Task: estimate the OFR2 result for CuFe (No. 123).
Answer: max. atomic moment 2.71 μB, magnetisation μ0M 1.39 T, abs((N_↑ − N_↓)/(N_↑ + N_↓)) at EF 55 % and energy of the lowest non-ferromagnetic order relative to the ferromagnetic state 45 meV per magnetic atom
Measurements on Fe0.5Cu0.5 (alloy, Fm-3m) find an ordered moment of 2.35 μB (for Fe, low-temperature saturation magnetization). Measurements on CuFe (alloy, Fm-3m) find a saturation moment per atom of 1.162 μB (0 K, saturation magnetization).

Q: What does r2SCAN+rVV10 give for the (10-12) facet of MgPo (No. 194) (remark: perhaps lowered by a distortion)?
A: The surface energy is 0.46 J/m².